Na₆SbBi [No. 187]
functional: vdW-DF-cx
remark: doubtful: it includes the strain energy of another functional's geometry
energy of formation: -0.4 eV/atom

Sr₂CaO₃ [No. 164], neutral Ca-on-Sr antisite, in-plane biaxial strain of -2.4%, (0001) orientation (pseudocubic {111}), 24-atom simulation cell
functional: r²SCAN0
computed widest gap near the Fermi level: 5.921 eV
computed gap between filled and empty levels: 5.921 eV

Pt2Ni3Cu, (001) film, about 12 Å thick ({101} on the underlying tetragonal axes)
functional: DFT (LDA)
remark: doubtful
work function: 5.8 eV

wurtzite cadmium telluride, (10-10) surface, 12.1 Å slab
functional: HSE06@PBE
computed smallest direct gap: 1.829 eV
experiment: CdTe (P63mc): band gap = 1.47 eV (film, UV-Vis absorption)

InAlGa2Sb4 [Pmm2]
functional: DFT-PBEsol
bulk modulus: 49 GPa

CsZrBr₃ [No. 194], (10-10) surface, 20.7 Å slab
functional: DFT-PBEsol
surface energy: 0.1 J/m2

CsRbClI [R3m], (11-20) surface, 5.1 Å film
functional: hybrid DFT (HSE06)
electron affinity: 1.4 eV

In₂AlAs₂Sb [No. 156], (11-20) surface, 8.7 Å slab
functional: MS2
computed band gap: 1.2 eV